lanthanum stannate pyrochlore, barium at the lanthanum position (Ba_La), 1 out of 8; optB88-vdW (remark: doubtful: the moment doesn't fit the electron count, so bands are partly filled on this k-mesh); computed widest gap in the density of states around E_F 2.756 eV; computed highest occupied to lowest unoccupied eigenvalue gap 0.000 eV; vs experiment: undoped La2Sn2O7 (pyrochlore, Fd-3m): band gap = 4.3 eV
Sr2AlNbO6 (space group Fm-3m), Ga substituting for Nb, 1 in 4; LC-ωPBE (remark: doubtful: the run may have ended in a false, metastable or unconverged electronic or spin state); computed widest gap in the density of states around E_F 6.274 eV; computed highest occupied to lowest unoccupied eigenvalue gap 0.000 eV; net spin magnetisation per cell 0.500 μB; maximum local spin moment 0.049 μB
ZnAuRbS2 (space group #67); r2SCAN meta-GGA; computed widest gap in the density of states around E_F 2.235 eV; computed highest occupied to lowest unoccupied eigenvalue gap 2.235 eV
Al7GaSb8 (space group #8), neutral gallium-on-antimony antisite defect (Ga_Sb) (site 3 of 8), 32-atom supercell; r2SCAN+D3(BJ); computed widest gap in the density of states around E_F 1.036 eV; computed highest occupied to lowest unoccupied eigenvalue gap 0.000 eV
LuYO3 (space group #8), titanium at the lutetium position (Ti_Lu) (site 2 of 3), 1 out of 6; HSE06 hybrid DFT; computed widest gap in the density of states around E_F 2.817 eV; computed highest occupied to lowest unoccupied eigenvalue gap 2.817 eV; net spin magnetisation per cell 1 μB; maximum local spin moment 0.766 μB
Zn4P6N12O (space group #217); SCAN0; computed widest gap in the density of states around E_F 5.530 eV; computed highest occupied to lowest unoccupied eigenvalue gap 5.530 eV
ilmenite-type MgGeO3 (space group R-3), Mn substituting for Mg, 1 in 8; HSE06 hybrid DFT; computed widest gap in the density of states around E_F 3.937 eV; computed highest occupied to lowest unoccupied eigenvalue gap 3.937 eV; net spin magnetisation per cell 5 μB; maximum local spin moment 4.562 μB; vs experiment: undoped MgGeO3 (Pbca): optical gap = 5.68 eV (polycrystal, 295 K, diffuse reflectance)
Pb2NaCsBr6 (space group #146), neutral sodium vacancy defect (Vac_Na), 40-atom supercell; mTASK; computed widest gap in the density of states around E_F 3.712 eV; computed highest occupied to lowest unoccupied eigenvalue gap 0.000 eV
delafossite silver gallium oxide (space group #166); DD-r2SCANH; computed widest gap in the density of states around E_F 2.310 eV; computed highest occupied to lowest unoccupied eigenvalue gap 2.310 eV; vs experiment: band gap = 2.5 eV (3-layer polytype, powder, diffuse reflectance)
In2AlAs3 (space group P1); r2SCANh; computed widest gap in the density of states around E_F 1.248 eV; computed highest occupied to lowest unoccupied eigenvalue gap 1.248 eV
Mg5Ni3O8 (space group R-3m); DD-r2SCANH; computed widest gap in the density of states around E_F 6.014 eV; computed highest occupied to lowest unoccupied eigenvalue gap 6.014 eV; maximum local spin moment 1.729 μB
orthorhombic silicon disulfide (space group #72), rhodium at the silicon position (Rh_Si), 6.25% Rh-doped; HSE06 hybrid DFT (remark: doubtful); computed widest gap in the density of states around E_F 1.393 eV
beta-germanium nitride (space group #176), rhodium at the germanium position (Rh_Ge), 1 out of 18; rSCAN; computed widest gap in the density of states around E_F 0.619 eV; computed highest occupied to lowest unoccupied eigenvalue gap 0.619 eV
GaIn5Se3S3 (space group #156); HSE06+D3(BJ); computed widest gap in the density of states around E_F 1.367 eV; computed highest occupied to lowest unoccupied eigenvalue gap 1.367 eV
Li3HTeO4 (space group #11), neutral oxygen vacancy defect (Vac_O) (next to 1 H), 36-atom supercell; rVV10; computed widest gap in the density of states around E_F 3.359 eV; computed highest occupied to lowest unoccupied eigenvalue gap 3.359 eV
Al5Ga2As7 (space group #44), neutral oxygen interstitial (O_i), 28-atom supercell; r2SCAN meta-GGA; computed widest gap in the density of states around E_F 1.688 eV; computed highest occupied to lowest unoccupied eigenvalue gap 1.688 eV
Ag2O3 (silver(III) oxide) (space group #43); r2SCAN meta-GGA; computed widest gap in the density of states around E_F 0.670 eV; computed highest occupied to lowest unoccupied eigenvalue gap 0.670 eV
ilmenite cadmium metastannate (space group #148), zinc at the cadmium position (Zn_Cd), 1 out of 8; GGA-PBEsol; computed widest gap in the density of states around E_F 1.068 eV; computed highest occupied to lowest unoccupied eigenvalue gap 1.068 eV; vs experiment: undoped CdSnO3 (ilmenite, R-3): band gap = 3.07 eV
TaLaBa2O6 (space group #148); HSE06 hybrid DFT; computed widest gap in the density of states around E_F 5.140 eV; computed highest occupied to lowest unoccupied eigenvalue gap 5.140 eV
In2GaP3 (space group Pmn21), Zn substituting for Ga, 1 in 4; HSE06 hybrid DFT; computed widest gap in the density of states around E_F 1.600 eV; computed highest occupied to lowest unoccupied eigenvalue gap 0.000 eV
chalcopyrite AgInS2 (space group I-42d), Te substituting for S, 1 in 16; RS-DDH; computed widest gap in the density of states around E_F 1.481 eV; computed highest occupied to lowest unoccupied eigenvalue gap 1.481 eV; vs experiment: undoped AgInS2 (tetragonal chalcopyrite, I-42d): band gap = 1.87 eV
rhombohedral sodium azide; AM05; computed widest gap in the density of states around E_F 4.119 eV; computed highest occupied to lowest unoccupied eigenvalue gap 4.119 eV
Li3PS4 (lithium thiophosphate) (space group #31), nitrogen at the sulfur position (N_S) (site 2 of 3), 1 out of 16; rMS-RPBEl; computed widest gap in the density of states around E_F 2.606 eV; computed highest occupied to lowest unoccupied eigenvalue gap 0.674 eV
SrZrO3 (space group Pnma), S substituting for O (site 2 of 2), 1 in 24; r2SCAN meta-GGA; computed widest gap in the density of states around E_F 3.737 eV; computed highest occupied to lowest unoccupied eigenvalue gap 3.737 eV
Zn2CdMgSe4 (space group #121), phosphorus at the selenium position (P_Se), 1 out of 16; DFT-LDA; computed widest gap in the density of states around E_F 1.001 eV; computed highest occupied to lowest unoccupied eigenvalue gap 0.000 eV
AlCaAsO (space group #186), neutral argon interstitial (Ar_i), 32-atom supercell; HSE06 hybrid DFT; computed widest gap in the density of states around E_F 2.687 eV; computed highest occupied to lowest unoccupied eigenvalue gap 2.687 eV
SrHfO3 (space group R-3); GGA-PBEsol; computed widest gap in the density of states around E_F 4.574 eV; computed highest occupied to lowest unoccupied eigenvalue gap 4.574 eV; vs experiment: SrHfO3 (cubic perovskite, Pm-3m): band gap = 6.1 eV
Ag2W2O7 (silver ditungstate) (space group #2); HSE06 hybrid DFT; computed widest gap in the density of states around E_F 2.862 eV; computed highest occupied to lowest unoccupied eigenvalue gap 2.862 eV
SnHgNa2Se4 (space group #82), indium at the mercury position (In_Hg), 1 out of 4; DFT-LDA; computed widest gap in the density of states around E_F 0.924 eV; computed highest occupied to lowest unoccupied eigenvalue gap 0.000 eV
stannite Cu2HgGeS4 (space group I-42m), Pt substituting for Cu, 10% Pt; HSE06 hybrid DFT; computed widest gap in the density of states around E_F 0.468 eV; computed highest occupied to lowest unoccupied eigenvalue gap 0.000 eV; vs experiment: undoped Cu2HgGeS4 (high-temperature orthorhombic, Pmn21): band gap = 1.6 eV
Sn2Ge3Te5 (space group #8); EV93; computed widest gap in the density of states around E_F 0.554 eV; computed highest occupied to lowest unoccupied eigenvalue gap 0.554 eV
CsK2CdF5 (space group Immm), neutral Cd vacancy, 36-atom cell; GGA-PBEsol; computed widest gap in the density of states around E_F 4.715 eV; computed highest occupied to lowest unoccupied eigenvalue gap 0.000 eV